Calculated properties

| formula | symmetry | system | theory | mean atomic volume [Å^3/atom] | measured |
|---|---|---|---|---|---|
| In3 Te4 | #166 | uniaxially strained by -1.5% along [1-100] | DFT-LDA | 29.4 | - |
| B2 C1 S1 | #122 | - | DFT (r2SCAN) | 8.8 | - |
| B1 Hf4 N3 | #221 | - | hybrid DFT (HSE06) | 12.1 | - |
| La2BiO2 | I4/mmm | - | DFT (r2SCAN) | 23.6 | - |
| Sn1 Ti2 | #194 | +1.5% (0001) biaxial strain | r²SCAN+SOC | 18.6 | unstrained Sn1 Ti2 (P63/mmc): volume 17.81 Å³/atom (diffraction) |
| C2 Ta2 V1 | #166 | - | DFT-LDA | 11.5 | - |
| Ba4 C2 Cu1 Na1 O10 | #121 | 12 GPa | r²SCAN+D3(BJ)+SOC | 12.8 | - |
| B2 Ge1 O3 S3 Zr1 | #1 | - | r²SCAN+rVV10 | 17.1 | - |